Simulation summary

When CoPt3 (Pm-3m) is measured, the ordered moment is 1.64 μB (for Co, polarized neutron diffraction). When Co0.25Pt0.75 (alloy, disordered fcc, Fm-3m) is measured, the magnetic anisotropy constant is 0.25 MJ/m³ (perpendicular anisotropy energy, (111)-textured 200 Å-class film grown at 200 °C on Pt underlayer). Within PBEsol, CoPt₃ (space group Pm-3m) is found to have a density of states N(E) averaged over approximately EF ± 0.4 eV of 1.338 states/eV per atom, a spin polarization near EF of -42.56 %, a largest local magnetic moment (spin contribution) of 1.903 Bohr magnetons, a magnetocrystalline anisotropy energy (MAE, easy axis positive) of 0.000 meV/atom, a Ku of 0.000 MJ/m³ and an atomic orbital magnetic moment (most magnetic element) of 0.055 Bohr magnetons.
Within PBEsol, ordered RbAl₀.₅Ga₀.₅S₂ (space group C2) (1 + 1 superlattice) is found to have a formation energy of -1.15 eV atom⁻¹.
Within HSE06, Sn2Ge2SPoTe2 (space group Fmm2) (1 + 1 superlattice) is found to have a calculated energy gap of 0.22 eV.
When PbTiO3 (P4mm) is measured, the volume is 12.66 Å³/atom (90 K, diffraction). tetragonal PbTiO₃ was studied in r2SCAN (remark: doubtful: it relaxed to a cell whose proportions differ from the given one's by over 8%), where its atomic volume equals 13.0 Å³ per atom.
Experimentally, CeAgGe (P63mc) has a volume of 22.98 Å³/atom (diffraction). CeAgGe (space group P6₃mc) was studied in PBEsol, where its atomic volume equals 21.5 Å³ per atom.
Within mBJ, La₂AgAuO₄ (space group P-1) (1 + 1 superlattice) is found to have a calculated energy gap of 2.83 eV.
In the lab, CVMo (hexagonal) shows a band gap of 0 eV (a metal, no gap). Within HSE12s, CVMo (space group P3m1) (1 + 1 superlattice) is found to have a calculated energy gap of 0.00 eV.
Within HSE06, LaZrP₂ (space group R-3m) is found to have a density of states N(E) averaged over approximately EF ± 0.4 eV of 0.315 states/eV per atom.
Y₂Ir₃Ga (space group R-3m) was studied in MACE-MPA-0 (machine-learned potential), where its atomic volume equals 18.2 Å³ per atom.
Pd₃Cu₂ (space group R-3m) was studied in HSE06, where its density of states N(E) averaged over approximately EF ± 0.4 eV equals 0.660 states/eV per atom.
HfTi₂N (space group Cmc2₁) was studied in BEEF-vdW, where its atomic volume equals 15.0 Å³ per atom.
Within LDA, CuRu4 (space group C2/m) is found to have a calculated energy gap of 0.00 eV.
Within r2SCAN+rVV10, ZrSnS4 (space group C2/m) (remark: doubtful: it includes the strain energy of another functional's geometry) is found to have a formation energy of -1.16 eV atom⁻¹.
ordered ZrTe₀.₅Se₀.₅ (space group Pmc2₁) was studied in HSE06, where its formation energy equals -1.20 eV atom⁻¹.
Within HSE06, Hf₃Pt₂Ni (space group P2₁/m) is found to have an atomic volume of 17.9 Å³ per atom.
Within HSE06, CaAsH (space group R3m) is found to have an atomic volume of 19.2 Å³ per atom.